DFT results

Compound; Space group; experiment; Functional; V/N [Å³/atom]
wurtzite lithium chloride; -; LiCl (Fm-3m): volume 17.00 Å³/atom (diffraction); r²SCAN; 20
Li3PH2; Pmc21; -; r²SCAN+rVV10; 11
Mg2CoMo2O5; C2/m; -; r²SCAN+U; 10
Pt2BiTe; R-3m; -; r²SCAN+rVV10; 24
CaSn3Te4; Pm-3m; -; r²SCAN; 32
Ba2GeSb4S10; P42/mbc; volume 25.66 Å³/atom (293 K, diffraction); r²SCAN+rVV10; 26
LaSnO2Cl; No. 107; -; r²SCAN; 20
Na2Ca5I12; P-1; -; r²SCAN; 41